Computed values

[r²SCAN] InLuGe2O7 [C2/m], on the lattice of InScGe2O7 (remark: doubtful: a control may not isolate what it is meant to, or may not be quite as described): energy at which optical absorption first reaches 10 per micrometre = 5.128 eV
[r²SCAN] Mg8Si3GeO16 [Pm]: energy at which optical absorption first reaches 10 per micrometre = 6.063 eV, R(589 nm) = 6.336 %, real part of the complex refractive index at 589 nm = 1.673, optical extinction coefficient at a wavelength of 589 nm = 0.000, real part of the complex refractive index at 193 nm = 1.893
[HSE] Mg3ZnSeTe3 [P3m1]: energy at which optical absorption first reaches 10 per micrometre = 3.684 eV, R(589 nm) = 18.42 %, real part of the complex refractive index at 589 nm = 2.504, optical extinction coefficient at a wavelength of 589 nm = 0.000, real part of the complex refractive index at 193 nm = 2.118, optical extinction coefficient at a wavelength of 193 nm = 2.220
[DD-PBE0] Al4As3Sb [P-4m2]: energy at which optical absorption first reaches 10 per micrometre = 3.027 eV, R(589 nm) = 29.21 %, real part of the complex refractive index at 589 nm = 3.351, optical extinction coefficient at a wavelength of 589 nm = 0.039, real part of the complex refractive index at 193 nm = 1.280, optical extinction coefficient at a wavelength of 193 nm = 2.702
[HSE] Pb4GeS5 [I4], (001) plane strained biaxially by -2.4%, remaining dimensions unchanged: energy at which optical absorption first reaches 10 per micrometre = 1.782 eV, R(589 nm) = 43.25 %, real part of the complex refractive index at 589 nm = 4.660, optical extinction coefficient at a wavelength of 589 nm = 0.898, real part of the complex refractive index at 193 nm = 1.066, optical extinction coefficient at a wavelength of 193 nm = 1.979
[GGA-PBEsol] bismuth sulfide Bi2S3 [P-421c]: energy at which optical absorption first reaches 10 per micrometre = 1.774 eV, R(589 nm) = 49.01 %, real part of the complex refractive index at 589 nm = 4.867, optical extinction coefficient at a wavelength of 589 nm = 1.938, real part of the complex refractive index at 193 nm = 0.990, optical extinction coefficient at a wavelength of 193 nm = 1.766
[PBE0] BaNiTe2O8 [R-3]: energy at which optical absorption first reaches 10 per micrometre = 4.801 eV, R(589 nm) = 9.775 %, real part of the complex refractive index at 589 nm = 1.910, optical extinction coefficient at a wavelength of 589 nm = 0.000, real part of the complex refractive index at 193 nm = 2.055, optical extinction coefficient at a wavelength of 193 nm = 0.557
[HSE] H4Pb2CuO4I2 [P4mm]: energy at which optical absorption first reaches 10 per micrometre = 5.469 eV, R(589 nm) = 11.23 %, real part of the complex refractive index at 589 nm = 2.008, optical extinction coefficient at a wavelength of 589 nm = 0.000, real part of the complex refractive index at 193 nm = 2.958, optical extinction coefficient at a wavelength of 193 nm = 0.784
[AK13] beta-PbO [Pbcm], uniaxial ε_[010] = +2%, ε_⊥ = 0: energy at which optical absorption first reaches 10 per micrometre = 3.561 eV, R(589 nm) = 17.45 %, real part of the complex refractive index at 589 nm = 2.435, optical extinction coefficient at a wavelength of 589 nm = 0.000, real part of the complex refractive index at 193 nm = 2.057, optical extinction coefficient at a wavelength of 193 nm = 1.450; vs experiment: unstrained PbO (Pbcm): refractive index 2.61 (mineral optics)
[M06-SX] strontium niobium selenide SrNb2Se6 [P-31m]: energy at which optical absorption first reaches 10 per micrometre = 1.634 eV, R(589 nm) = 45.22 %, real part of the complex refractive index at 589 nm = 3.790, optical extinction coefficient at a wavelength of 589 nm = 2.174, real part of the complex refractive index at 193 nm = 1.624, optical extinction coefficient at a wavelength of 193 nm = 1.489
[GGA-PBEsol] RbIF6 [R-3m]: energy at which optical absorption first reaches 10 per micrometre = 3.890 eV, R(589 nm) = 7.599 %, real part of the complex refractive index at 589 nm = 1.761, optical extinction coefficient at a wavelength of 589 nm = 0.000, real part of the complex refractive index at 193 nm = 1.938, optical extinction coefficient at a wavelength of 193 nm = 0.790
[GGA-PBEsol] tetragonal WO3 [P4/ncc], ε_[001] = +0.75%, uniaxial: energy at which optical absorption first reaches 10 per micrometre = 1.923 eV, real part of the complex refractive index at 589 nm = 3.093, real part of the complex refractive index at 193 nm = 1.257, optical extinction coefficient at a wavelength of 193 nm = 1.031; vs experiment: unstrained WO3 (P21/c): refractive index 2.5 (single crystal, 298 K, mean of principal indices, modified Chaulnes method)
[HSEsol] ScHSSe [Cmc21], (010)-plane biaxial strain: +2%: energy at which optical absorption first reaches 10 per micrometre = 3.070 eV, R(589 nm) = 18.52 %, real part of the complex refractive index at 589 nm = 2.511, optical extinction coefficient at a wavelength of 589 nm = 0.000, real part of the complex refractive index at 193 nm = 1.704, optical extinction coefficient at a wavelength of 193 nm = 1.359
[r²SCAN] strontium bismuth hafnium oxide SrBi2HfO6 [R3]: energy at which optical absorption first reaches 10 per micrometre = 3.614 eV, R(589 nm) = 17.04 %, real part of the complex refractive index at 589 nm = 2.406, optical extinction coefficient at a wavelength of 589 nm = 0.000, real part of the complex refractive index at 193 nm = 1.929, optical extinction coefficient at a wavelength of 193 nm = 1.581
[M06] CdPb3SSe3 [Imm2], Imm2 order with 50% unlike pairs: energy at which optical absorption first reaches 10 per micrometre = 2.408 eV, R(589 nm) = 36.40 %, real part of the complex refractive index at 589 nm = 4.028, optical extinction coefficient at a wavelength of 589 nm = 0.233, real part of the complex refractive index at 193 nm = 1.081, optical extinction coefficient at a wavelength of 193 nm = 2.051
[HSE] Zn3Al2S5Se [R3]: energy at which optical absorption first reaches 10 per micrometre = 4.670 eV, R(589 nm) = 15.18 %, real part of the complex refractive index at 589 nm = 2.277, optical extinction coefficient at a wavelength of 589 nm = 0.000, real part of the complex refractive index at 193 nm = 3.042, optical extinction coefficient at a wavelength of 193 nm = 1.414
[GGA-PBEsol] Fr2NaLiSe2 [P-4m2]: energy at which optical absorption first reaches 10 per micrometre = 3.119 eV, R(589 nm) = 20.15 %, real part of the complex refractive index at 589 nm = 2.616, optical extinction coefficient at a wavelength of 589 nm = 0.169, real part of the complex refractive index at 193 nm = 1.364, optical extinction coefficient at a wavelength of 193 nm = 1.427
[HSE06+D3] CO2 [R-3c], pressure: 1 GPa: energy at which optical absorption first reaches 10 per micrometre = 9.843 eV, R(589 nm) = 3.684 %, real part of the complex refractive index at 589 nm = 1.475, optical extinction coefficient at a wavelength of 589 nm = 0.000, real part of the complex refractive index at 193 nm = 1.599, optical extinction coefficient at a wavelength of 193 nm = 0.000; vs experiment: CO2 (solid, Pa-3) at ambient pressure: refractive index 1.41 (at 589 nm)
[GGA-PBEsol] calcium tungsten oxide Ca3WO6 [P21/c], uniaxial ε_[100] = +2.4%, ε_⊥ = 0: energy at which optical absorption first reaches 10 per micrometre = 3.581 eV, R(589 nm) = 16.43 %, real part of the complex refractive index at 589 nm = 2.364, optical extinction coefficient at a wavelength of 589 nm = 0.000, real part of the complex refractive index at 193 nm = 2.052, optical extinction coefficient at a wavelength of 193 nm = 0.326
[optPBE-vdW] TlAgMnSnI6 [R3]: energy at which optical absorption first reaches 10 per micrometre = 2.017 eV, R(589 nm) = 32.23 %, real part of the complex refractive index at 589 nm = 3.491, optical extinction coefficient at a wavelength of 589 nm = 0.660, real part of the complex refractive index at 193 nm = 1.702, optical extinction coefficient at a wavelength of 193 nm = 1.322
[GW (G0W0@r²SCAN)] Ba3Sn2GeF18 [R32]: energy at which optical absorption first reaches 10 per micrometre = 10.69 eV, R(589 nm) = 2.387 %, real part of the complex refractive index at 589 nm = 1.365, optical extinction coefficient at a wavelength of 589 nm = 0.000, real part of the complex refractive index at 193 nm = 1.412, optical extinction coefficient at a wavelength of 193 nm = 0.000
[r²SCAN] magnesium niobium oxide Mg3Nb2O8 [C2/m]: energy at which optical absorption first reaches 10 per micrometre = 5.294 eV, R(589 nm) = 11.45 %, real part of the complex refractive index at 589 nm = 2.023, optical extinction coefficient at a wavelength of 589 nm = 0.000, real part of the complex refractive index at 193 nm = 2.205, optical extinction coefficient at a wavelength of 193 nm = 0.988
[HLE16] Zn5HgSe3Te3 [P3m1], at 1.5 GPa: energy at which optical absorption first reaches 10 per micrometre = 3.066 eV, R(589 nm) = 21.41 %, real part of the complex refractive index at 589 nm = 2.708, optical extinction coefficient at a wavelength of 589 nm = 0.188, real part of the complex refractive index at 193 nm = 2.305, optical extinction coefficient at a wavelength of 193 nm = 1.580
[HSE] calcium bismuth oxide Ca5Bi2O2 [P4/mmm], (001)-plane biaxial strain: +2.4%: energy at which optical absorption first reaches 10 per micrometre = 2.251 eV, R(589 nm) = 27.57 %, real part of the complex refractive index at 589 nm = 3.169, optical extinction coefficient at a wavelength of 589 nm = 0.349, real part of the complex refractive index at 193 nm = 0.972, optical extinction coefficient at a wavelength of 193 nm = 1.677